Calculated properties

Compound	Space group	Functional	Average volume per atom [Å³ per atom]	expt.
CaLu2O4	Fd-3m	HSE	15	CaLu2O4 (Pnma): volume = 13.29 Å³/atom (diffraction)